Sn in P6₃/mmc by PBE (remark: doubtful) -> density of states within about 0.2 eV of the Fermi level 0.055 states/eV per atom
TiSi2-type TiGe₂ by vdW-DF2 -> density of states within about 0.2 eV of the Fermi level 0.360 states/eV per atom
FeCoPt in Imm2, (100)-oriented surface, 6.6 Å thick film by PBE -> density of states within about 0.2 eV of the Fermi level 1.018 states/eV per atom, spin polarisation near the Fermi level -60.98 %, largest spin moment on one atom 2.987 μB
Cu, (001) film, about 11 Å thick by PBE -> density of states within about 0.2 eV of the Fermi level 0.342 states/eV per atom
TiRuGe in P4/nmm, (001)-oriented surface, 12.1 Å thick film by revPBE -> density of states within about 0.2 eV of the Fermi level 0.477 states/eV per atom
Ti₃O₂ in R-3c, (10-11)-oriented surface, 6.3 Å thick film by PBE -> density of states within about 0.2 eV of the Fermi level 0.723 states/eV per atom
MoFeP in Pnma, (001) surface, 13.3 Å film by LDA (remark: doubtful) -> density of states within about 0.2 eV of the Fermi level 1.021 states/eV per atom
NbSe2 in P63/mmc, sheet, 3 layers by SCAN -> density of states within about 0.2 eV of the Fermi level 0.859 states/eV per atom
AlB2 in P6/mmm, (10-11) surface, 12.2 Å film by RPBE -> density of states within about 0.2 eV of the Fermi level 0.108 states/eV per atom
NaCr₂S₄ in P2/m, (110)-oriented surface, 14.9 Å thick film by PBE -> density of states within about 0.2 eV of the Fermi level 0.457 states/eV per atom, spin polarisation near the Fermi level 99.99 %, largest spin moment on one atom 2.566 μB
Nb in Im-3m, (110) surface, 13.8 Å film by LDA -> density of states within about 0.2 eV of the Fermi level 1.341 states/eV per atom
FeB in Cmcm by PBEsol -> density of states within about 0.2 eV of the Fermi level 0.757 states/eV per atom, mean Fermi velocity 2.887 10⁵ m/s, spin polarisation near the Fermi level -42.55 %, largest spin moment on one atom 1.437 μB; vs observed: FeB (Pnma): ordered moment 1.1 μB (for Fe, 4 K, magnetisation)